Q: What does MS2 give for ZnSnCaO₃ (#99)?
A: The calculated minimum direct band gap is 0.688 eV.

Q: What does WC give for Pb2TiO4 (I4/mmm)?
A: The calculated minimum direct band gap is 1.429 eV.

Task: estimate the HSE06 result for polar orthorhombic ZrO₂.
Answer: calculated minimum direct band gap 5.665 eV
As measured, ZrO2 (monoclinic, P21/c) has a smallest direct gap of 5.3 eV (electron energy loss spectroscopy).

Q: What does GGA-PBEsol give for ordered Sn₀.₅Si₀.₅O₂ (#12) ((100)-plane biaxial strain: +2%)?
A: The calculated minimum direct band gap is 2.669 eV.

Q: What does GGA-PBEsol give for Pb₂SbNbO₆ (#38)?
A: The calculated minimum direct band gap is 2.067 eV.

Task: estimate the GW (G₀W₀@PBE) result for wurtzite GaN (under an applied pressure of 2.5 GPa).
Answer: calculated minimum direct band gap 2.948 eV
Experimentally, GaN (wurtzite, P63mc) at ambient pressure has a band gap of 3.39 eV (298 K).

Task: estimate the LDA result for zinc-blende GaAs (#216) ((001)-plane biaxial strain: -1%).
Answer: calculated minimum direct band gap 0.472 eV
When unstrained GaAs (sphalerite, F-43m) is measured, the band gap is 1.43 eV (at Γ).

Q: What does GLLB-SC give for Mg4GeSiO8 (P3m1) (+1.6% uniaxial strain along [0001], other dimensions held)?
A: The calculated minimum direct band gap is 7.098 eV.

Task: estimate the GW (G₀W₀@PBE) result for H₂Se (#102).
Answer: calculated minimum direct band gap 5.577 eV

Q: What does GGA-PBE give for ZrSiC₂ (#186)?
A: The calculated minimum direct band gap is 0.922 eV.

Q: What does HSE06 give for PbS₂O₅ (#14) (same cell size and shape as PbSe₂O₅)?
A: The calculated minimum direct band gap is 5.153 eV.

Task: estimate the GGA-PBEsol result for Tl₃B₂Ta₂NbO₁₂ (#38) (same cell size and shape as K₃B₂Ta₂NbO₁₂).
Answer: calculated minimum direct band gap 2.244 eV

Task: estimate the GGA-PBEsol result for VGaC₂ (#186).
Answer: calculated minimum direct band gap 0.794 eV

Q: What does r2SCAN+D3(BJ) give for calomel (HgCl) ((100)-plane biaxial strain: +1%)?
A: The calculated minimum direct band gap is 3.204 eV.

Q: What does LDA give for sphalerite (ZnS)?
A: The calculated minimum direct band gap is 2.366 eV.
Experimentally, it has a band gap of 3.66 eV (β).

Task: estimate the HSE06@PBE result for tetragonal ZrOS (#129).
Answer: calculated minimum direct band gap 1.770 eV